Computed values

Calculations on monoclinic BeSn2ZnTe4 [#12] (-3% equibiaxial strain in (001)) with MACE-MPA-0 (machine-learned potential) yield an average volume per atom of 26 A^3/atom. With MACE-MPA-0 (machine-learned potential), we obtain for trigonal TiCuB [#164] a frequency of the lowest Γ-point optical mode (negative values denote imaginary frequencies) of 83.17 cm-1. Calculations on FeBi2F8 [C2/m] (+1.5% biaxial strain in the (001) plane) with GGA-PBEsol yield an average volume per atom of 15 A^3/atom. Calculations on orthorhombic Mn3B [#62] with MACE-MPA-0 (machine-learned potential) yield a shear modulus (VRH average) of 120.8 GPa, an isotropic Young's modulus in the Voigt–Reuss–Hill (VRH) scheme of 303.4 GPa, a Voigt-Reuss-Hill Poisson ratio ν_VRH of 0.256, a longitudinal sound velocity v_l (polycrystalline) of 6.959 km s⁻¹, a v_t (polycrystal) of 3.988 km s⁻¹ and a Debye characteristic temperature from elastic data of 620.6 K. With r²SCAN, we obtain for V3W2Al [P4/mmm] an a-axis lattice constant of 3.124 Å, a unit-cell edge length c of 8.861 Å, a volumetric mass density of 10.52 g/cm3 and an average nearest-neighbor distance of 2.633 Å. With MS1, we obtain for monoclinic C38H22 [#14] a computed E_g^dir of 1.609 eV. Calculations on MgCd3Te4 [P-4m2] (on the lattice of MgZn3Te4) with HSE yield a computed VBM–CBM gap of 2.5 eV. Calculations on ZnSnO3 [R-3c] with HSE yield an electron effective mass m* of 0.23 m_0. Calculations on cubic BeMg3S4 [#215] with HSEsol yield an average volume per atom of 20 A^3/atom. Calculations on rhombohedral PuCo3 [#166] (+1.5% equibiaxial strain in (0001)) with WC (remark: doubtful) yield a density of states N(E) averaged over approximately E_F ± 0.4 eV of 2.030 states/eV per atom, a degree of spin polarisation around E_F of 72.47 % and a maximum local spin moment of 4.718 μB. With LDA, we obtain for MgCd3S4 [P21/m] a computed VBM–CBM gap of 0.4 eV. Calculations on Cu2Al2SiGeSe8 [C2] with r²SCAN yield an electron effective mass m* of 0.65 m_0. Calculations on cubic Te [#221] with PBEsol+D3(BJ) yield an average volume per atom of 30 A^3/atom. Measurements on Te (P3121) find a volume of 33.99 Å³/atom (diffraction). Calculations on tetragonal VCr7 [#123] with GGA-PBEsol yield a bulk modulus B_0 of 272 GPa. With LDA, we obtain for rhombohedral RhBO3 [#167] (remark: doubtful: it includes the strain energy of another functional's geometry) an E_form of -1.8 eV per atom. Calculations on graţianite (MnBi2S4) (FM spin arrangement) with r²SCAN yield an average volume per atom of 24 A^3/atom. With SevenNet-0 (machine-learned potential), we obtain for Co9B2Ge4 [I-42m] an average volume per atom of 11 A^3/atom. Calculations on hexagonal ZnAl2B6 [#191] with RPA@r2SCAN yield an E_form of 0.0 eV per atom. Calculations on rhombohedral In3Te4 [#166] (uniaxial [0001] strain of +3%) with r2SCAN+D3(BJ) yield an a-axis lattice constant of 4.255 Å, a unit-cell edge length c of 42.48 Å, a volumetric mass density of 6.394 g/cm3, an average nearest-neighbor distance of 2.934 Å, a d_min(In–first shell) of 2.864 Å and a longest In bond length in the first coordination shell of 3.219 Å. Measurements on unstrained In3Te4 (hR7, R-3m) find a = 4.27, c = 40.9 Å. With MACE-MPA-0 (machine-learned potential), we obtain for tetragonal K3Tl2Br5 [#139] an E_form of -1.5 eV per atom. With SevenNet-l3i5 (machine-learned potential), we obtain for orthorhombic Th4N2Bi2SO [#21] (+0.5% equibiaxial strain in (100)) a ΔE vs. the undeformed cell of 0.524 meV atom⁻¹ and a mean in-plane stress σ_∥ (positive = tensile) of 0.722 GPa. With GGA-PBEsol, we obtain for chalcopyrite CuBSe2 (-1.5% equibiaxial strain in (001)) a hole effective mass m_h* harmonically averaged over directions of 0.353 m_0, an optical transition energy (median) of 4.482 eV, a ΔE vs. the undeformed cell of 3.585 meV atom⁻¹ and a mean in-plane stress σ_∥ (positive = tensile) of -2.288 GPa. Calculations on orthorhombic Ga2BPAs2 [#44] (+2% equibiaxial strain in (001)) with SOGGA11-X yield a computed E_g^dir of 3.136 eV. Calculations on orthorhombic Cr4CoNiB4 [#47] (-1% equibiaxial strain in (100)) with r²SCAN yield a computed VBM–CBM gap of 0.0 eV. Calculations on CS2 [P42/mnm] (+0.75% biaxial strain in the (001) plane) with HSE06+D3 yield a computed VBM–CBM gap of 4.1 eV. Calculations on orthorhombic Y4BSeS2 [#74] (62% unlike-species pairs, Imma ordering) with HSE yield a computed VBM–CBM gap of 0.0 eV. Calculations on triclinic ZnAs2F12 [#2] (under an applied pressure of 1.5 GPa) with optB88-vdW yield an electron effective mass m* of 0.74 m_0. With GGA-PBEsol, we obtain for monoclinic Cu3Co4Ag [#8] (lattice parameters set to Ir3Co4Ag values) an average nearest-neighbor distance of 2.488 Å and an average Cu-site bond length (12 nearest neighbors) of 2.654 Å. With r2SCAN+D3(BJ), we obtain for trigonal Au4In3Sb3 [#156] a density of states N(E) averaged over approximately E_F ± 0.2 eV of 0.343 states/eV per atom. With HSE, we obtain for orthorhombic CaBr2 [#62] a volumetric mass density of 3.149 g/cm3, an average nearest-neighbor distance of 2.910 Å, an a-axis lattice constant of 14.24 Å, a lattice parameter b of 4.324 Å, a unit-cell edge length c of 6.844 Å and an average Br-site bond length (3 nearest neighbors) of 2.914 Å. Experiment gives CaBr2 (rhombic, Pnnm) a density of 3.38 g/cm³. With GGA-PBEsol, we obtain for cubic TaNbCo4 [#216] an E_form of -0.2 eV per atom. Calculations on LiHfRhGe [F-43m] with HSE yield an electron effective mass m* of 0.57 m_0.